Simulation summary

At the HSEsol level, a (100)-oriented surface of orthorhombic Cu₂SiS₃ (#36) (5.4 Å thick) shows a theoretical smallest direct gap of 3.139 eV. In the lab, bulk Cu2SiS3 (Cc) shows a band gap of 2.56 eV (powder).